We ran r2SCAN+D3(BJ) on carbon disulphide (space group Pnma, orthorhombic) (at 2 GPa) (remark: without LO-TO splitting) and found that its highest optical phonon frequency at Γ is 1572 cm^-1. Measurements on CS2 (Cmce) at ambient pressure find a highest zone-centre phonon of 1530 cm⁻¹ (ATR infrared).

When Mg3LaZr2 (space group P4/mmm) is calculated with SevenNet-l3i5 (machine-learned potential) (remark: without LO-TO splitting), the highest optical phonon frequency at Γ is 287 cm^-1.

When pyrochlore scandium pyrosilicate (space group Fd-3m, cubic) is calculated with r²SCAN (remark: without LO-TO splitting), the highest optical phonon frequency at Γ is 877 cm^-1.

We ran PET-OMat-S (machine-learned potential) on MoTi2C (space group Cmcm) (remark: without LO-TO splitting) and found that its highest optical phonon frequency at Γ is 514 cm^-1.